orthorhombic CaBr2 was studied in GGA-PBEsol, where its calculated minimum vertical band gap equals 4.509 eV.
Within HSE06+D3(BJ), tetragonal SiSe2 (space group I-42d) is found to have a calculated minimum vertical band gap of 3.510 eV.
Experimentally, CsCl (CsCl type, Pm-3m) has a band gap of 8.3 eV (mostly low-temperature values). Within GW (G₀W₀@PBEsol), rock-salt CsCl is found to have a calculated minimum vertical band gap of 7.668 eV.
Measurements on unstrained HfO2 (monoclinic, P21/c) find a smallest direct gap of 5.61 eV (powder, 300 K, diffuse reflectance). rutile HfO2 (space group P42/mnm) (+1% uniaxial strain along [110]) was studied in HSE06@PBE, where its calculated minimum vertical band gap equals 5.795 eV.
Within GW (G₀W₀@PBEsol), tetragonal BaHfO2S (space group P4/mmm) (at 3 GPa) is found to have a calculated minimum vertical band gap of 3.646 eV.
trigonal Sn4Ge2Se3Te3 (space group P3m1) (+6.75% shear strain between [0001] and [11-20]) was studied in HSEsol (remark: doubtful: the gap is so narrow that the bands may be crossed or inverted), where its calculated minimum vertical band gap equals 0.381 eV.
In the lab, unstrained TiO2 (rutile, P42/mnm) shows a smallest direct gap of 3.2 eV. Within HSE, rutile TiO2 (space group P42/mnm) (+1% biaxial strain in the (001) plane) is found to have a calculated minimum vertical band gap of 3.316 eV.
monoclinic In2GeSiO7 (space group Cm) was studied in HSE06@PBE, where its calculated minimum vertical band gap equals 4.341 eV.
rhombohedral Ag3AsSe3 (space group R3c) (-1% biaxial strain in the (0001) plane) was studied in HSE06@PBE, where its calculated minimum vertical band gap equals 2.027 eV.
Within PBE+D3, hexagonal In2SeS (space group P-6m2) (-1.6% biaxial strain in the (0001) plane) is found to have a calculated minimum vertical band gap of 0.653 eV.
In experiments on In2O3 (Ia-3), the band gap is 2.7 eV. bixbyite In2O3 was studied in GGA-PBE, where its calculated minimum vertical band gap equals 1.139 eV.
Experiment gives CdGa2Se4 (I-4) a smallest direct gap of 2.32 eV (thiogallate, 300 K, allowed transition, optical). defect chalcopyrite CdGa2Se4 was studied in HSE06@PBE, where its calculated minimum vertical band gap equals 2.256 eV.
Within HSE, CdHgBr4 (space group P-4m2) (+2% biaxial strain in the (001) plane) is found to have a calculated minimum vertical band gap of 2.583 eV.
Within PBE0@PBE, cubic Mg4SnSiO8 (space group F-43m) (+3% biaxial strain in the (001) plane, other dimensions held) is found to have a calculated minimum vertical band gap of 5.060 eV.
In experiments on unstrained WSe2 (2H, P63/mmc), the smallest direct gap is 1.73 eV. 2H-WSe2 (space group P63/mmc) (+1% biaxial strain in the (0001) plane) was studied in GFN1-xTB (tight binding), where its calculated minimum vertical band gap equals 1.826 eV.
Within HSE06@PBE, tetragonal NbOCl3 (space group P4_2/mnm) (at 3 GPa) is found to have a calculated minimum vertical band gap of 4.049 eV.
As measured, CdZnSe2 (alloy, F-43m) has a band gap of 2.1 eV (experimental value quoted from Adachi's 2009 compilation). Within HSE06@PBE, rhombohedral CdZnSe2 (space group R3m) is found to have a calculated minimum vertical band gap of 1.597 eV.
Within PBE+D3(BJ), a 2D form of BiSb3Te6 (+0.5% biaxial strain in its plane) is found to have a calculated minimum vertical band gap of 0.947 eV.
Within SCAN, rhombohedral MgAl2O4 (space group R3m) is found to have a calculated minimum vertical band gap of 5.354 eV.
Experiment gives SiO2 (P42/mnm) at ambient pressure an optical gap of 8.75 eV (single crystal, 290 K, optical absorption threshold). SiO2 (space group P6322) (at 2 GPa) was studied in PBEsol+D3(BJ), where its calculated minimum vertical band gap equals 5.867 eV.
Within HSE06@PBE, orthorhombic BaCaZr2O6 (space group Cmmm) is found to have a calculated minimum vertical band gap of 5.203 eV.
rhombohedral InAl3P4 (space group R3m) (on the lattice of InGa3P4) was studied in TPSS, where its calculated minimum vertical band gap equals 2.065 eV.
Within HSE, a 2D form of WMoS4 (+1% uniaxial strain in its plane, at right angles to a shortest lattice vector) is found to have a calculated minimum vertical band gap of 2.315 eV.
monoclinic In2PAs (space group Cm) was studied in HSE, where its calculated minimum vertical band gap equals 0.601 eV.